How well do first-principles methods describe SiO2 (Cc)?

### Density
| source | value | notes |
|---|---|---|
| expt. | 2.26 g/cm³ | low tridymite (monoclinic) |
| expt. | 2.27 g/cm³ | low tridymite (monoclinic), 293 K |
| expt. | 2.3 g/cm³ | tridymite |
| expt. | 2.269 g/cm³ | tridymite, X-ray |
| HSE06 | 2.124 g/cm³ | calculated |
| r2SCAN | 2.218 g/cm³ | calculated |
| r²SCAN+rVV10 | 2.31 g/cm³ | calculated |
| LDA | 2.236 g/cm³ | calculated |
| PBEsol | 2.145 g/cm³ | calculated |
| PBE | 2.104 g/cm³ | calculated |

### Volume
| source | value | notes |
|---|---|---|
| expt. | 14.74 Å³/atom | diffraction |
| expt. | 14.65 Å³/atom | diffraction |
| HSE06 | 15.66 Å³/atom | calculated |
| Vashishta (force field) | 14.43 Å³/atom | calculated |
| LDA | 14.59 Å³/atom | calculated |
| vdW-DF-cx | 13.45 Å³/atom | calculated |
| PBEsol+D3(BJ) | 13.09 Å³/atom | calculated |
| PBE | 15.72 Å³/atom | calculated |
| r2SCAN | 15.05 Å³/atom | calculated |
| optB88-vdW | 13.74 Å³/atom | calculated |
| rev-vdW-DF2 | 14.5 Å³/atom | calculated |
| TM | 14.36 Å³/atom | calculated |
| CHGNet 0.3.0 (machine-learned potential) | 15.94 Å³/atom | calculated |
| non-SCC DFTB (tight binding) | 14.3 Å³/atom | calculated |
| PBE+D3 | 13.91 Å³/atom | calculated |
| PBEsol | 15.51 Å³/atom | calculated |

### Formation energy
| source | value | notes |
|---|---|---|
| expt. | -907.4 kJ/mol, or -3.135 eV/atom | formation enthalpy, 298.15 K, assessed thermochemical data |
| PBE | -2.81 eV/atom | calculated |
| RPA@r²SCAN | -3.039 eV/atom | calculated |
| r²SCAN+rVV10 | -3.032 eV/atom | calculated |
| LDA | -3.137 eV/atom | calculated |
| r2SCAN | -3.013 eV/atom | calculated |
| SevenNet-l3i5 (machine-learned potential) | -2.799 eV/atom | calculated |
| TM | -2.835 eV/atom | calculated |
| PBEsol | -2.884 eV/atom | calculated |
| MACE-MPA-0 (machine-learned potential) | -2.981 eV/atom | calculated |
| MACE-MPA-0+D3(BJ) (machine-learned potential) | -2.986 eV/atom | calculated |